[r2SCAN+SOC] Mg2 Pt1 Sn1 (P4/mmm): volume = 19 Å³ per atom
[PET-OMAD-S (machine-learned potential)] HfV2In4 (I4/mmm) (remark: doubtful: the cell is unstable against strain in DFT): bulk modulus = 115 GPa
[PBEsol] Cs2 I2 O1 S5 (Cm): bulk modulus = 14 GPa
[PBEsol] half-Heusler MgCuSb, constrained to the MgRhSb lattice (remark: without LO-TO splitting): highest zone-center phonon = 215 cm⁻¹
[PBEsol] Au1 Ca3 Pt2 (P4/mmm): formation energy = -0.8 eV per atom
[M06-SX] CaYSe2 (P4/mmm): density of states within about 0.2 eV of the Fermi level = 0.217 states/eV per atom, mean Fermi velocity = 10.96 10⁵ m/s
[LDA] orthorhombic CsPbBr₃ (Pnma), +1.6% [001] uniaxial strain: energy relative to the unstrained cell = 0.685 meV/atom, uniaxial stress, positive in tension = 0.396 GPa
[HSE06+BSE] Br1 Cs2 N3 (P4/mbm): binding energy of the lowest direct exciton = 2.485 eV, refractive index at 589 nm with excitons = 1.799
[r2SCAN] SrSnO2 (Pmmn): hole mass (harmonic mean over directions) = 1.574 m_e
[r2SCAN] ScGaAl2N4 (P3m1): hole mass (harmonic mean over directions) = 0.842 m_e
[HSEsol] Ba1 Cu1 Se3 Y1 (P2₁/m), constrained to the BaCuBiSe₃ lattice: computed band gap = 1.5 eV
[HSE06] Ga1 In1 Mn2 (P4/mmm): magnetic moment = 2.1 μB per atom
[rigid-ion Morse (force field)] Ca1 O2 Sr1 (Pnma): volume = 16 Å³ per atom
[r2SCAN+rVV10] Cu2 Hg1 Se2 Si1 Te2 (Fmm2) (remark: doubtful: the gap is so narrow that the bands may be crossed or inverted): computed band gap = 0.1 eV
[PBEsol] Bi1 Cu1 In1 (P6₃mc), constrained to the AuInBi lattice: lowest optical phonon at the zone centre (negative if imaginary) = 25.42 cm⁻¹
[HSE06+D3] Sb2S2Se (R-3m), at 1 GPa: computed band gap = 0.9 eV; vs experimental value: Sb2S2Se (alloy, Pnma): band gap 1.42 eV (film, optical transmission)
[LDA] pyrite-type SiAs₂ (Pa3̄): density of states within about 0.4 eV of the Fermi level = 0.183 states/eV per atom
[LDA] Ir1 Ru1 (Pm3̄m) (remark: doubtful): formation energy = 0.7 eV per atom
[HLE16] Ba2 Hf1 S4 (I4/mmm), ε_biax = -1.5% in the (001) plane (remark: doubtful): mean electronic relative permittivity = 5.825, long-wavelength refractive index (mean over directions) = 2.414
[HISS] IrGe2 (Pnnm): volume = 17 Å³ per atom
[r2SCAN] Al3 As2 Sb1 (P31m): formation energy = -0.5 eV per atom
[SevenNet-0 (machine-learned potential)] Ba2 Cl2 Mg1 S2 (I4/mmm): volume = 29 Å³ per atom
[optB86b-vdW] Ir1 Pt10 Rh1 (C2/m) (remark: doubtful: it includes the strain energy of another functional's geometry): formation energy = 0.0 eV per atom
[TM] Al3 Cu2 (P3̄m1), +1% [112̄0] uniaxial strain: volume = 14 Å³ per atom
[r2SCAN] Ca1 La1 Zn2 (Fm3̄m): volume = 25 Å³ per atom
[r2SCAN+SOC] As1 Cu1 S1 (P3̄m1): volume = 19 Å³ per atom; vs experimental value: As1 Cu1 S1 (Pnma): volume 19.37 Å³/atom (diffraction)
[r2SCAN-L] P2 Rb4 Sn1 (R3̄m): volume = 41 Å³ per atom
[r2SCAN] Cs1 H2 Na1 Pd1 (I4mm), ε_biax = -1.5% in the (001) plane: computed band gap = 0.6 eV
[PBEsol] Zr6PdSb (Pm-3): volume = 20 Å³ per atom
[rVV10] H3 I3 Se3 Ti1 Zr2 (Cm): bulk modulus = 43 GPa
[r2SCAN] Sc2 Y1 (I4/mmm): formation energy = 0.1 eV per atom
[PBEsol] Bi1 Nb4 Rh4 Sb3 (P4̄3m): volume = 20 Å³ per atom